DFT (r2SCAN) predicts that tetragonal Ca₂InGaN₂ (P4mm) (at 6 GPa) has a lowest zone-centre optic mode frequency (negative when imaginary) of 116.4 cm⁻¹.
MACE-MPA-0 (machine-learned potential) gives Al4N3P (P3m1) (at 9 GPa) a lowest zone-centre optic mode frequency (negative when imaginary) of 91.44 cm⁻¹.
DFT-PBEsol gives Ga4AlP5 (Imm2) a bulk modulus of 85 GPa.
AM05 predicts that hexagonal HfNi₆Sn (P6̄m2) has a near-Fermi-level density of states (DOS, window half-width ≈ 0.2 eV) of 0.461 states/eV per atom.
r²SCAN+rVV10 gives trigonal TaReS₃Te (P3m1) a calculated Eg of 0.00 eV.
DFT-PBEsol gives tetragonal TiTaV₂Ge₂ (P4mm) (remark: without LO-TO splitting) a maximum zone-center phonon frequency (no LO-TO splitting) of 329 cm⁻¹.
hybrid DFT (HSE06) predicts that orthorhombic SrO₃ (Aea2) has a calculated Eg of 4.42 eV.
MACE-MPA-0 (machine-learned potential) predicts that rhombohedral ScGaCO (R3̄m) has an enthalpy of formation of -1.43 eV/atom.
r²SCAN+SOC gives L12 CoPd₃ a calculated Eg of 0.00 eV.
r²SCAN+SOC predicts that trigonal RhCuAl (P3̄m1) has a near-Fermi-level density of states (DOS, window half-width ≈ 0.2 eV) of 0.468 states/eV per atom.
DFT (r2SCAN) gives KGaPH (P3m1) a mean atomic volume of 19.9 Å3/atom.
vdW-DF-C09 predicts that CsCl-type YAl has an enthalpy of formation of -0.47 eV/atom.
r²SCAN+SOC gives rhombohedral BaHfSe₃ (R3̄c) a calculated Eg of 0.95 eV.
hybrid DFT (HSE06) predicts that Cu2HgSiSSe3 (Cm) has an enthalpy of formation of -0.44 eV/atom.
r²SCAN+SOC predicts that rhombohedral GaAl₃PSb₃ (R3m) has a near-Fermi-level density of states (DOS, window half-width ≈ 0.2 eV) of 0.021 states/eV per atom.
PET-MAD-S 1.6 (machine-learned potential) gives CsBrF2 (R-3m) an enthalpy of formation of -1.97 eV/atom.
hybrid DFT (HSE06) gives orthorhombic ordered Ge₁.₅Si₁.₅C (Pmm2) (at 3 GPa) (remark: without LO-TO splitting) a maximum zone-center phonon frequency (no LO-TO splitting) of 671 cm⁻¹.
PET-OMat-S (machine-learned potential) predicts that Fe7CoN2 (I4/mmm) has a modulus of rigidity (Hill average) of 51.10 GPa, a VRH-averaged elastic modulus E of 136.8 GPa, an elastic stiffness coefficient c11 of 196.9 GPa, an elastic stiffness coefficient c12 of 121.0 GPa, an elastic stiffness coefficient c13 of 98.16 GPa and an elastic stiffness coefficient c33 of 247.3 GPa.
optB88-vdW gives tetragonal Ti₂Co (I4/mmm) a near-Fermi-level density of states (DOS, window half-width ≈ 0.2 eV) of 0.898 states/eV per atom, a Fermi velocity averaged over the Fermi surface of 2.712 10⁵ m/s, a spin polarisation in the vicinity of the Fermi level of 4.64 % and a max. atomic spin moment ms of 0.233 Bohr magnetons.
hybrid DFT (HSE06) predicts that hexagonal GeC (P6̄m2) (biaxial ε∥ = -1%, (0001) plane) has a calculated direct band gap of 2.637 eV.
rSCAN predicts that tetragonal IrSe₂ (P4₂/mnm) has a near-Fermi-level density of states (DOS, window half-width ≈ 0.2 eV) of 1.125 states/eV per atom.
SevenNet-0+D3(BJ) (machine-learned potential) predicts that trigonal KAgSnF₆ (P312) has a mean atomic volume of 18.2 Å3/atom.
DFT-PBEsol predicts that orthorhombic Lu₂NiZn (Amm2) (remark: without LO-TO splitting) has a maximum zone-center phonon frequency (no LO-TO splitting) of 192 cm⁻¹.
DFT-PBEsol predicts that beta1-Cu3Al (Fm-3m) (+2% biaxial strain in the (111) plane) (remark: without LO-TO splitting) has a maximum zone-center phonon frequency (no LO-TO splitting) of 303 cm⁻¹.
hybrid DFT (HSE06) predicts that monoclinic KInSTe (Cc) has a calculated direct band gap of 2.510 eV.
DFT-PBEsol predicts that rhombohedral Ba₂SrSc₄O₉ (R3̄m) has an enthalpy of formation of -3.31 eV/atom.
DFT (r2SCAN) gives wurtzite InSb (P6₃mc) (sheared by +4.5% between the [0001] and [11̄00] axes) a strain energy of 3.828 meV per atom and a stress in shear of 0.785 GPa.
PET-MAD-S 1.6 (machine-learned potential) predicts that monoclinic Ge₆S₃Se₂Te (C2/m) has a modulus of rigidity (Hill average) of 27.56 GPa, a VRH-averaged elastic modulus E of 66.28 GPa, a Poisson's ratio νH in the Hill approximation of 0.203, a longitudinal acoustic velocity (polycrystalline average) of 3.867 km s⁻¹, a transverse sound velocity vt of the polycrystalline aggregate of 2.362 km s⁻¹ and a Debye characteristic temperature from elastic data of 273.4 K.
BEEF-vdW gives tetragonal PtCu₂Al (P4/mmm) a mean atomic volume of 13.6 Å3/atom.
DFT (r2SCAN) gives orthorhombic NaCu₂PSe₂S₂ (Fmm2) an enthalpy of formation of -0.51 eV/atom.
DFT (r2SCAN) gives L10 CoPt (P4/mmm) a near-Fermi-level density of states (DOS, window half-width ≈ 0.2 eV) of 0.756 states/eV per atom, a Fermi velocity averaged over the Fermi surface of 4.587 10⁵ m/s, a spin polarisation in the vicinity of the Fermi level of -61.32 % and a max. atomic spin moment ms of 2.159 Bohr magnetons. In experiments on it, the ordered moment is 1.7 μB (for Co, on a powder).
DFT-PBEsol gives orthorhombic Mg₂Co₃In (Cmmm) a crystallographic density Dx of 6.875 g/cm3, a nearest-neighbor distance averaged over all atoms of 2.597 Å, an a of 4.233 Å, a unit-cell parameter b of 12.71 Å, a lattice parameter c of 3.054 Å and a mean distance between the cobalt site and the 8 closest atoms of 2.611 Å.